Computed values

| crystal | symmetry | system | functional | remark | result | experiment |
|---|---|---|---|---|---|---|
| Hg4Zn4Se7Te | P3m1 | - | DFT (PBEsol) | - | formation enthalpy -0.37 eV atom⁻¹ | - |
| BaCaPb | P4/nmm | - | DFT (r2SCAN) | - | elastic constant C13 19.27 GPa; elastic constant C33 45.93 GPa; elastic constant C44 13.55 GPa; VRH Poisson's ratio 0.248; longitudinal acoustic velocity (polycrystalline average) 3.009 km s⁻¹; transverse wave speed c_T in a polycrystalline solid 1.742 km s⁻¹ | - |
| alpha-SnSe | Pnma | -0.75% uniaxial strain along [001] | rev-vdW-DF2 | - | mean atomic volume 27.3 Å3/atom | unstrained SnSe (Fm-3m): volume = 27.27 Å³/atom (diffraction) |
| NiVO4 | P2/c | at 6 GPa | DFT (r2SCAN) | - | longest O–X distance (X = first-shell neighbor) 1.995 angstrom; dilatation ΔV/V -2.661 % | - |
| CuAs3O8 | C2/m | - | DFT (PBEsol) | without LO-TO splitting | highest optical phonon frequency at Γ 886 1/cm | - |
| O₄Ru | C2/c | (001) in-plane biaxial strain of -1% | DFT (LDA) | - | calculated direct gap E_g,dir 2.648 eV | - |
| CuMnTi₄ | P4/mmm | - | SCAN+rVV10 | - | density of states within about 0.2 eV of the Fermi energy 1.094 states/eV per atom | - |
| NaBaVF6 | P312 | +1% biaxial strain in the (0001) plane, other dimensions held | TASK | - | largest atomic spin magnetic moment 1.973 μB | - |
| Hf₃O₂Sb₄Zr | Amm2 | - | DFT (PBEsol) | - | density of states within about 0.2 eV of the Fermi energy 0.187 states/eV per atom | - |
| B4P3As | R3m | - | TASK | - | electron effective mass m* 0.29 mₑ | - |
| Al₄Ru₅W | P4/mmm | - | vdW-DF3-opt1 | - | density of states within about 0.2 eV of the Fermi energy 0.741 states/eV per atom | - |
| Mg4Se3S | P-43m | - | DFT (PBEsol) | - | VRH Poisson's ratio 0.359; longitudinal acoustic velocity (polycrystalline average) 4.867 km s⁻¹; transverse wave speed c_T in a polycrystalline solid 2.286 km s⁻¹; elastic Debye temperature θ_D 261.3 K | - |